First-principles data

r²SCAN+U predicts that Gd$_2$Mo$_2$O$_7$ (space group #88) has a bulk modulus of 194 GPa. In experiments on Gd2Mo2O7 (Fd-3m), the bulk modulus is 151.8 GPa (powder, 295 K, synchrotron XRD in a diamond anvil cell).

r2SCAN gives Ba5La19Bi3S29 (space group P1) a shear modulus of 30 GPa and a Young's modulus of 77 GPa.

r²SCAN+U predicts that LiCuO2 (space group C2/m) has a lattice thermal conductivity along a at 300 K by the Boltzmann equation in r2SCAN+U of 6.16 W/(m K), a lattice thermal conductivity along b at 300 K by the Boltzmann equation in r2SCAN+U of 33.15 W/(m K), a lattice thermal conductivity along c at 300 K by the Boltzmann equation in r2SCAN+U of 6.17 W/(m K), a lattice thermal conductivity in its best direction at 300 K by the Boltzmann equation in r2SCAN+U of 33.15 W/(m K), a free path beyond which half of the heat is carried at 300 K by the Boltzmann equation in r2SCAN+U of 15.9 nm and a mean lattice thermal conductivity with one isotope of each element at 300 K by the Boltzmann equation in r2SCAN+U of 15.70 W/(m K).

r2SCAN predicts that a (010) slab of K$_2$HfSi$_3$O$_9$·H$_2$O (space group #19) has an ionization energy of 6.3 eV.

r2SCAN gives Mn$_4$Fe$_8$GeSi$_3$ (space group #166) a density of 7.79 g/cm³, an energy above competing phases of 111 meV/atom, a cohesive energy of 4.38 eV/atom and a states at Fermi level of 0.54 per eV per atom.

r2SCAN predicts that CrFeB4 (space group Pmmn) has a formation energy of -0.2 eV per atom.

phonons alone in r²SCAN, at 300 K predicts that Zr2Si2AsSe (space group P4mm) (spin-orbit: if heavy) has a phonon-limited resistivity at 300 K in r2SCAN, with any correction for spin-orbit coupling of 26.39 μΩ cm and a mean free path of electrons at 300 K in r2SCAN, with any correction for spin-orbit coupling of 11.0 nm.

r2SCAN predicts that Ti$_8$C$_3$N$_5$ (space group #166) has a ratio of the second-greatest to the greatest of the three principal plasma energies of 1, a share of sunlight that a flat surface absorbs of 42 %, a transmittance of daylight through a film 10 nm thick of 57 %, a plasmonic quality −ε1/ε2 at 633 nm of 0.00, a reflectance at 633 nm of 30 % and a contrast of the reflectance between polarisations at 633 nm of 0 points.

r2SCAN gives MgNbO$_3$ (space group #161) a contrast of the reflectance between polarisations at 633 nm of 76 points, a mean ε2 of the transitions between bands from 800 to 2500 nm of 15.8, a mean absorption of a small sphere in water from 700 to 1350 nm of 35.9 μm² per μm³ and a mean absorption of a small sphere in water from 400 to 700 nm of 0.4 μm² per μm³.

r2SCAN predicts that Pb2TiVO6 (space group I4mm) has a largest atomic moment of 0.69 μB, a magnetisation of 0.00 T and a lead of parallel spins over the best other order of -10 meV per magnetic atom.

r²SCAN+U predicts that Mn$_7$IrO$_{16}$ (space group #65) has a bulk modulus of 234 GPa.

r2SCAN predicts that HoTaC$_2$ (space group #166) has a formation energy of -0.7 eV per atom.

MPB, on r²SCAN with the gap of HSE06 gives SnTa2O6 (space group C2/c) a least pitch of two waveguides at 532 nm of 624 nm.

r2SCAN gives the (112) surface of pseudowollastonite (CaSiO3) (space group C2/c) an ionization energy of 6.2 eV.

r2SCAN predicts that AgBi2InS5 (space group C2/m) has a formation energy of -0.5 eV per atom.

r2SCAN predicts that a (011) slab of MgAlIrS$_4$ (space group #74) has a surface energy of 0.8 J/m².

HSE06 predicts that RaNiO$_3$ (space group #194) has a volume of 14 Å³ per atom.

r2SCAN gives In$_2$AsP (space group #122) (temperature: 600) a lattice thermal conductivity in its best direction at 600 K by the Boltzmann equation in r2SCAN of 14.99 W/(m K), a mean lattice thermal conductivity with one isotope of each element at 600 K by the Boltzmann equation in r2SCAN of 14.97 W/(m K), a share of the heat-carrying phonons' scattering that is by four-phonon collisions at 600 K by the Boltzmann equation in r2SCAN of 41.7 %, a free path beyond which half of the heat is carried at 600 K by the Boltzmann equation in r2SCAN of 437.9 nm, a lattice thermal conductivity along a at 600 K by the Boltzmann equation in r2SCAN of 14.94 W/(m K) and a lattice thermal conductivity along b at 600 K by the Boltzmann equation in r2SCAN of 14.94 W/(m K).

PBEsol predicts that LiZnGe (space group #216) has a volume of 17 Å³ per atom. When LiZnGe (P-6m2) is measured, the volume is 16.49 Å³/atom (diffraction).

HSE06 predicts that SmHgW$_2$O$_8$ (space group #14) (remark: 4f levels left out) has a theoretical band gap of 3.9 eV.

HSE06, with r²SCAN's spin-orbit correction gives orthorhombic LaGaO$_3$ (wavelength: 193, thickness: 2000, diameter: 50, bias: 3, gap: HSE06, bands: semilocal) a theoretical band gap in the photodiode of 5.45 eV.

r2SCAN predicts that Cu$_3$In$_7$ (space group #229) has a width of the hyperbolic range of photon energy of 0.00 eV, a chroma C* of 1, a lightness L* of 92, a redness a* of -1, a yellowness b* of -1 and a least plasma energy over polarisations of 5.53 eV.

r2SCAN gives KP$_3$ (space group #146) a formation energy of -0.4 eV per atom.

Boltzmann equation in PET-MAD, on a structure that the potential relaxed and DFT didn't predicts that CuIn$_2$PS$_2$ (space group #119) (temperature: 300) has a share of the lattice thermal conductivity that is tunnelling between modes at 300 K by the Boltzmann equation in a learned potential of 1.28 %, a share of the heat-carrying phonons' scattering that is by four-phonon collisions at 300 K by the Boltzmann equation in a learned potential of 21.8 %, a free path beyond which half of the heat is carried at 300 K by the Boltzmann equation in a learned potential of 160.4 nm, a lattice thermal conductivity along a at 300 K by the Boltzmann equation in a learned potential of 8.71 W/(m K), a lattice thermal conductivity along b at 300 K by the Boltzmann equation in a learned potential of 8.71 W/(m K) and a lattice thermal conductivity along c at 300 K by the Boltzmann equation in a learned potential of 6.33 W/(m K).

r2SCAN predicts that a (110) slab of Tl$_2$Ga$_4$Te$_9$ (space group #83) has a surface energy of 0.1 J/m².

r2SCAN predicts that half-Heusler LiCdSb has a formation energy of -0.5 eV per atom.

r²SCAN+rVV10 gives a (01-12) slab of Te$_3$S (space group #152) a surface energy of 0.3 J/m².

r²SCAN+rVV10 gives the (411) surface of Sn4Bi3 (space group I-43d) a surface energy of 0.5 J/m².

linear response in r²SCAN gives SrPt$_2$B$_2$C (space group #139) an electron-phonon coupling λ of 0.24.

r2SCAN predicts that the (332) surface of Ni4SiB (space group P4/nbm) (no spin) has a surface energy of 2.2 J/m².

r²SCAN+rVV10 gives RbCuTeS$_3$ (space group #198) a volume of 30 Å³ per atom.

r²SCAN+rVV10 predicts that Cs$_2$PtTe$_8$Se$_8$ (space group #117) has a magnetic moment of 0.0 μB per atom.